DFT results

Q: What does PET-OMAD-S (machine-learned potential) give for SrCd₂O₃ (P-3m1, no. 164)?
A: The mean atomic volume is 14.0 Å³ per atom.

Q: What does r2SCAN give for SrCu₃Si₂ (P6/mmm, no. 191)?
A: The room-temperature resistivity is 18.6 μΩ·cm.

Task: estimate the HSE06 result for AgAl₂O₃I (Cm, no. 8) (remark: doubtful).
Answer: calculated minimum direct band gap 0.329 eV

Q: What does optB88-vdW give for AgPbF₆ (P-1, no. 2)?
A: The N(E) within ~0.2 eV of EF is 0.498 states/eV per atom.

Task: estimate the HSE06 result for Ba₅Te₃SSe (Cm, no. 8) (shear strain of +5.4% between the [001] and [010] directions).
Answer: lowest optical phonon frequency at Γ (imaginary shown as negative) 43.02 cm^-1

Task: estimate the PBEsol result for Sr₂Sn₃O₈ (C2/m, no. 12).
Answer: Debye temperature (elastic) 378.7 K

Q: What does r2SCAN give for Cu₃TaSe₃Te (R3m, no. 160)?
A: The density is 6.455 g cm⁻³, the average nearest-neighbor distance is 2.462 Å, the length of lattice vector a is 8.195 Å, the lattice parameter c is 9.769 Å and the average distance d_avg from Se to the 4 nearest atoms is 2.452 Å.

Q: What does SCAN give for LiCa₂Mg₃Au₆ (Cmmm, no. 65) (remark: doubtful: it includes the strain energy of another functional's geometry)?
A: The E_f is -0.78 eV per atom.

Q: What does optPBE-vdW give for AlB2-type ZrB₂?
A: The ρ × λ parallel to the c axis is 24.29 10⁻¹⁶ Ω m².

Q: What does r2SCAN give for Al₃GaS₄Te₂ (Cm, no. 8)?
A: The directionally averaged hole effective mass (harmonic mean) is 1.728 mₑ, the ω_max(Γ) of the simulation cell is 464.8 cm^-1 and the mixing energy relative to Ga₂S₂Te and Al₂S₂Te in the I41md structure is 0.400 meV atom⁻¹.

Task: estimate the PBEsol result for In2Al3P4Sb (R3m) (+1% biaxial strain in the (11-20) plane).
Answer: lowest optical phonon frequency at Γ (imaginary shown as negative) 40.44 cm^-1

Task: estimate the vdW-DF-C09 result for Ba₃SrO₃ (R3m, no. 160).
Answer: mean atomic volume 28.9 Å³ per atom

Q: What does SevenNet-l3i5 (machine-learned potential) give for Cd2Zn4SOTe4 (C2)?
A: The E_f is -0.55 eV per atom.

Q: What does HSE06 give for Hf4InSnN2 (P-6m2)?
A: The calculated band gap Eg is 0.00 eV.

Q: What does r2SCAN give for AgO (I4₁/a, no. 88)?
A: The mean atomic volume is 13.4 Å³ per atom.
Measurements on it find a volume of 13.31 Å³/atom (diffraction).

Q: What does r2SCAN give for MgSiO₃ (R3c, no. 161) (at 4.5 gigapascals)?
A: The length of lattice vector a is 4.800 Å, the lattice parameter c is 12.34 Å, the density is 4.062 g cm⁻³, the average nearest-neighbor distance is 1.796 Å, the shortest center-to-vertex distance in the Si coordination polyhedron is 1.749 Å and the distance from Si to its farthest first-shell neighbor is 1.844 Å.
In the lab, MgSiO3 (enstatite, Pbca) at ambient pressure shows a density of 3.194 g/cm³ (298 K, X-ray diffraction).

Task: estimate the r2SCAN result for Ba₂Zn₂SiPb (P-6m2, no. 187) (shear strain of +1.5% between the [1-100] and [11-20] directions).
Answer: N(E) within ~0.2 eV of EF 0.278 states/eV per atom, strain energy per atom 0.687 meV atom⁻¹ and shear stress σs 0.480 GPa

Task: estimate the PBEsol result for CsScTe₂ (P6₃/mmc, no. 194).
Answer: B0 32 GPa

Q: What does BLYP give for ordered PbSe₀.₈Te₀.₂ (C2/m, no. 12) (remark: doubtful)?
A: The me* is 0.15 mₑ.

Q: What does optB88-vdW give for hcp Ag?
A: The mean atomic volume is 17.7 Å³ per atom.
As measured, it has a volume of 17.81 Å³/atom (diffraction).

Task: estimate the HSE06 result for LiIrO₂ (R-3m, no. 166).
Answer: calculated band gap Eg 3.36 eV

Task: estimate the HISS+SOC result for In₇N₃Sb₄ (R3, no. 146) (at 2 gigapascals) (remark: doubtful).
Answer: calculated minimum direct band gap 0.373 eV

Q: What does N12 give for Rh₅Pb₃ (Cmmm, no. 65)?
A: The mean atomic volume is 17.0 Å³ per atom.

Q: What does LDA give for BaLaZn2Sn2 (P-3m1)?
A: The N(E) within ~0.2 eV of EF is 0.517 states/eV per atom.

Task: estimate the r2SCAN result for InGa2AlP4 (P3m1) (remark: doubtful).
Answer: lattice thermal conductivity parallel to c (300 K) 28.01 W/(m·K)

Task: estimate the PET-OMAD-S (machine-learned potential) result for Nb2W2C3 (R3m).
Answer: modulus of rigidity (Hill average) 103.8 GPa, VRH-averaged elastic modulus E 278.3 GPa, C11 468.8 GPa, C12 181.6 GPa, C13 215.2 GPa and C33 455.5 GPa

Task: estimate the rVV10 result for 1T-MoTe₂.
Answer: lowest optical phonon frequency at Γ (imaginary shown as negative) 106.8 cm^-1

Task: estimate the RPA@r²SCAN result for ScNb₂B₆ (P6/mmm, no. 191).
Answer: E_f -0.88 eV per atom

Task: estimate the r²SCAN+D3(BJ) result for Y₂TeH₄ (R-3m, no. 166).
Answer: mean atomic volume 13.6 Å³ per atom

Task: estimate the MACE-MPA-0 (machine-learned potential) result for LuAlTa₂O₈ (Cmmm, no. 65).
Answer: B0 187 GPa

Task: estimate the HSE06 result for AuZn₄ (I4/mmm, no. 139) (remark: doubtful: this method may have relaxed the cell to another structure than the given one).
Answer: lowest optical phonon frequency at Γ (imaginary shown as negative) 69.39 cm^-1

Task: estimate the r2SCAN result for Ag2HgGeSe2Te2 (Fmm2) (-1.5% uniaxial strain along [100]).
Answer: length of lattice vector a 8.511 Å, b 8.860 Å, lattice parameter c 12.43 Å, density 6.390 g cm⁻³, average nearest-neighbor distance 2.558 Å and shortest center-to-vertex distance in the Se coordination polyhedron 2.401 Å